DFT-HSE06 predicts that Ti6InSn (P-6m2, hexagonal) has a density of states within about 0.2 eV of the Fermi level of 0.511 states/eV per atom.
CAM-B3LYP predicts that MgHg2Se2Te (Imm2, orthorhombic) has a calculated band gap of 3.1 eV.
DFT-PBEsol predicts that Pb2MgN6C6O6 (R-3, rhombohedral) (remark: doubtful: the cell isn't fully relaxed) has a bulk modulus of 70 GPa.
DFT (LDA) gives Pd2Al (I4/mmm, tetragonal) (remark: doubtful) a mean Fermi velocity of 7.635 10⁵ m/s.
HISS predicts that RuAl2 (Fddd) (+1.5% uniaxial strain along [010], other dimensions held) has a calculated band gap of 0.7 eV. When unstrained RuAl2 (Fddd) is measured, the band gap is 0.3 eV (polycrystal, 95% dense, Arrhenius fit of resistivity above 500 K).
DFT-r2SCAN gives Ti6Ga2C (Fm-3m, cubic) a magnetic moment of 0.3 μB per atom.
DFT-HSE06 gives NiAs-type CrS (P63/mmc) (on the lattice of NbS) a magnetic moment of 2.0 μB per atom.
DFT-r2SCAN predicts that EuFeCoP2 (I-4m2, tetragonal) has a volume of 15 Å³ per atom.